tetragonal SnVO4 [I4_1md, no. 109] / r²SCAN+U / rigidity modulus: 106 GPa / elastic modulus: 275 GPa
monoclinic yttrium oxyhydroxide [P2_1/m, no. 11] / HSE06 / theoretical energy band gap: 5.78 eV
orthorhombic RbAu3Cd5 [Cmcm, no. 63], (100) surface / r2SCAN / WF: 3.75 eV
monoclinic Fe13Ge2 [C2/m, no. 12], (312) surface / r2SCAN / specific surface energy: 2.17 J/m2
cubic iron germanide / r2SCAN / cell volume per atom: 13.2 Å3/atom [measured: volume = 12.89 Å³/atom (diffraction)]
Mn3Si [Fm-3m], double counting: fixed, kelvin: 600, wavelength: 532 / r²SCAN+DMFT at 600 K with a fixed double counting / reflectance at a wavelength of 532 nm from dynamical mean-field theory: 63 % / DMFT absorption coefficient at 532 nm: 96.8 per μm / DMFT optical spectral weight below 0.5 eV relative to band theory: 65 % / DMFT-calculated solar-weighted absorptance of the optically smooth metal: 36 % / DMFT-calculated visible light transmission (VLT) through a 10 nm metal layer: 15 %
hexagonal U2Ga3Al [P-6m2, no. 187] / r2SCAN / E_f: -0.34 eV atom⁻¹
tetragonal Ga4GeSb2Te [I-4, no. 82], wavelength: 940, thickness: 600, diameter: 5, bias: 1.2, gap: HSE06, bands: hse06 / AMSET (on HSE06's bands) / μ_e in the photodiode: 8283.8 cm²/Vs / photodiode hole mobility μ_h: 594.3 cm²/Vs
cubic Mg3VO4 [Pm-3m, no. 221] / r²SCAN+U / bulk modulus B: 172 GPa
orthorhombic Ba2YGaTe5 [Cmc2_1, no. 36] / r²SCAN+rVV10 / bulk modulus B: 33 GPa
tetragonal TaVO4 [I4_1md, no. 109] / r2SCAN / theoretical energy band gap: 0.50 eV
tetragonal BeZnGe2As4 [I-4, no. 82] / perturbation theory (r²SCAN) / AMSET input high-frequency relative permittivity: 12.2
defect chalcopyrite ZnGa2S4 [I-4], (103) surface / r2SCAN / specific surface energy: 0.67 J/m2
monoclinic CaGeTe2 [Pm, no. 6] / strained cells' stresses (r²SCAN) / input longitudinal modulus for the AMSET calculation: 57 GPa
V3P [P42/n] / r2SCAN / square root of the Fermi-surface average of v_F²: 1.58 10⁵ m/s / unscreened plasma frequency along a: 1.81 eV / unscreened plasma frequency along b: 1.81 eV / plasma energy along the c direction: 1.73 eV
hexagonal ZnMoN2 [P6_3mc, no. 186] / r2SCAN / E_f: -0.43 eV atom⁻¹